We ran MS2 on K2Rb2SSe (P4mm, tetragonal) and found that its mean atomic volume is 36.2 Å³/atom. When A15 triniobium tin (Pm-3n, cubic) is calculated with HSE12, the mean atomic volume is 18.4 Å³/atom. When it is measured, the volume is 18.33 Å³/atom (diffraction). When MgHg2BeZn2S6 (Cm, monoclinic) is calculated with r²SCAN+rVV10, the mean atomic volume is 20.7 Å³/atom. We ran PBEsol on LaRh2SiAs (I4mm, tetragonal) and found that its mean atomic volume is 17.5 Å³/atom. We ran r²SCAN on YMn2Sn2 (Fmmm, orthorhombic) (remark: doubtful: the cells may be in different spin or electronic states, so their differences needn't come from the stated change) and found that its mean atomic volume is 22.5 Å³/atom. We ran SG4 on LiMgInO3 (Imm2, orthorhombic) and found that its mean atomic volume is 10.2 Å³/atom. We ran PBEsol on BaCdCu (P-6m2) and found that its mean atomic volume is 27.9 Å³/atom. When In2Al2AsP3 (R3m, rhombohedral) is calculated with r²SCAN, the mean atomic volume is 23.6 Å³/atom.